DFT results

1. barium peroxide (BaO2) in Immm: HSE06 hybrid DFT volume 18.3 Å³ per atom; vs observed: BaO2 (I4/mmm): volume = 16.52 Å³/atom (diffraction)
2. Bi2BaS6 in P-31m: r2SCAN meta-GGA hole mass (harmonic mean over directions) 1.958 m_e
3. scandium(III) selenide (Sc2Se3) in C2/m: r²SCAN+D3(BJ) hole mass (harmonic mean over directions) 0.684 m_e
4. 3R-copper indium oxide, strained +1.2% in shear between [0001] and [1-100]: SOGGA lowest optical phonon at the zone centre (negative if imaginary) 124.0 cm⁻¹
5. Zn2Hg2Se2STe in Pm: Stillinger-Weber (force field) transverse speed of sound in a polycrystal 1.916 km/s, elastic Debye temperature 216.1 K
6. In3GaSb3As in Pmm2: DFT (PBEsol) formation energy -0.09 eV per atom
7. Pb2In2KCs in P4mm, strained +3.38% in shear between [100] and [001]: r2SCAN meta-GGA lowest optical phonon at the zone centre (negative if imaginary) 25.20 cm⁻¹
8. ordered Ga0.4Al0.6As in Cm: DD-RSH-CAM calculated band gap 2.00 eV
9. Ru2MoZr3 in P4/mmm: HSE06 hybrid DFT (remark: without LO-TO splitting) highest zone-center phonon 277 cm⁻¹
10. ZnCu3W2 in P4/mmm, fixed W2Ir3Zn cell: r2SCAN meta-GGA density of states within about 0.2 eV of the Fermi level 0.406 states/eV per atom, Drude plasma energy (mean over directions) 5.571 eV, Drude plasma energy (in the basal plane) 6.367 eV, Drude plasma energy (along c) 3.469 eV, resistivity times mean free path, ρλ (mean over directions) 10.82 10⁻¹⁶ Ω m², resistivity times mean free path, ρλ (in the basal plane) 8.450 10⁻¹⁶ Ω m²
11. VTiC in I4_1md: optB86b-vdW density of states within about 0.4 eV of the Fermi level 0.728 states/eV per atom
12. AlYTe2 in Pm: r2SCAN meta-GGA (remark: without LO-TO splitting) highest zone-center phonon 298 cm⁻¹
13. PbCsSb in P6_3mc: DFT (PBEsol) elastic constant C13 12.67 GPa, elastic constant C33 30.58 GPa, elastic constant C44 12.65 GPa, Poisson's ratio (Hill average) 0.273, longitudinal speed of sound in a polycrystal 2.364 km/s, transverse speed of sound in a polycrystal 1.321 km/s
14. ZnAu2Sc2Al3 in P-4m2: BLYP density of states within about 0.2 eV of the Fermi level 0.392 states/eV per atom
15. ZnPd5 in Cmmm: r2SCAN meta-GGA (remark: without LO-TO splitting) highest zone-center phonon 216 cm⁻¹
16. AlNiHf2 in Pmm2: PET-OMat-S (machine-learned potential) volume 17.6 Å³ per atom